DFT results

Crystal; Symmetry; System; Functional; Remark; Result; experiment
SrMg2P2O8; P-3; -; DFT (r2SCAN); -; "lattice constant a 5.231 Å; lattice constant c 7.830 Å; density 2.919 g/cm³; mean distance to the nearest neighbour 1.664 Å"; -
SrSnPbTe3; Imm2; -; SCAN+rVV10; -; mean electron effective mass 0.12 m_e; -
NaRhSe2; R3m; -; DFT-PBEsol; -; lowest optical phonon at the zone centre (negative if imaginary) 90.88 cm⁻¹; -
In3BN3P; P3m1; (11-20) in-plane biaxial strain of +2%; AM05; -; volume 15.1 Å³/atom; -
Hf2As; I4/mmm; -; hybrid DFT (HSE06); -; "density of states within about 0.2 eV of the Fermi level 0.476 states/eV per atom; mean Fermi velocity 4.407 10⁵ m/s"; -
ordered LaOBr0.25Cl0.25I0.5; I4mm; -; AM05; doubtful: it relaxed to a cell whose proportions differ from the given one's by over 8%; "hole mass (harmonic mean over directions) 0.821 m_e; energy of mixing from La2O2ClI and La2O2BrI in the P4mm structure 0.109 meV/atom"; -
Ti2TaAl3; P2/m; -; EAM (force field); doubtful: it relaxed to a cell whose proportions differ from the given one's by over 8%; lowest optical phonon at the zone centre (negative if imaginary) -58.14 cm⁻¹; -
Ba3Ca3SeS5; Cm; -; hybrid DFT (HSE06); doubtful; mean electron effective mass 0.42 m_e; -
Ga3P2Sb; I-4m2; under 3 GPa pressure; DD-PBE0; -; calculated smallest direct gap 0.985 eV; Ga3P2Sb (alloy, F-43m): band gap 1.65 eV (film)
magnesium tin nitride; R3m; -; DFT (r2SCAN); doubtful; formation energy -0.36 eV/atom; -
CuAl2-type Ta2Ni; I4/mcm; +1.5% biaxial strain in the (001) plane; DFT (r2SCAN); -; volume 15.8 Å³/atom; unstrained Ta2Ni (I4/mcm): volume 15.55 Å³/atom (diffraction)
TaZr2MoP4; Pmm2; using the TaNb2MoP4 cell parameters; hybrid DFT (HSE06); -; calculated band gap 0.00 eV; -
PdSnF6; R-3; -; PET-MAD-S 1.6 (machine-learned potential); -; formation energy -2.09 eV/atom; -
lanthanum disilicide; I41/amd; using the YSi2 cell parameters; hybrid DFT (HSE06); -; density of states within about 0.2 eV of the Fermi level 0.278 states/eV per atom; -
LaHfPd2; P4/mmm; -; DFT (LDA); doubtful; mean Fermi velocity 3.901 10⁵ m/s; -
Y4AsBiSb2; Cmmm; (001) in-plane biaxial strain of -2.4%; DFT (r2SCAN); -; "lattice constant a 8.500 Å; lattice constant b 11.99 Å; lattice constant c 4.401 Å; density 6.538 g/cm³; mean distance to the nearest neighbour 2.969 Å; shortest distance from Bi to its first shell of neighbours 3.095 Å"; -